Simulation summary

With HSE06, we obtain for In3AsO4 (space group P63) a mean atomic volume of 21 Å³/atom.
With LDA, we obtain for MoCu2 (space group Fd-3m) a mean atomic volume of 12 Å³/atom.
Calculations on orthorhombic KAuO2 (space group Cmcm, No. 63) (+1.5% isotropic strain within the (001) plane) with optPBE-vdW yield a mean atomic volume of 20 Å³/atom. As measured, unstrained KAuO2 (Pmmm) has a volume of 15.75 Å³/atom (diffraction).
Calculations on tetragonal Al5P2As3 (space group I-4m2, No. 119) (P = 6 GPa) with GFN1-xTB (tight binding) yield a mean atomic volume of 20 Å³/atom.
Calculations on trigonal InGa3P4 (space group P3m1, No. 156) (-3.6% isotropic strain within the (10-10) plane) with r2SCAN0 yield a mean atomic volume of 20 Å³/atom.
With WC, we obtain for triclinic CsKBi2O5 (space group P1, No. 1) a mean atomic volume of 23 Å³/atom.
With HSE12s, we obtain for Nb6Cr (space group C2/m) (-0.5% uniaxial strain along [100]) a mean atomic volume of 17 Å³/atom.
Calculations on tetragonal AgNi2AlO4 (space group I-42m, No. 121) (-1.2% isotropic strain within the (110) plane) with SevenNet-l3i5 (machine-learned potential) yield a mean atomic volume of 12 Å³/atom.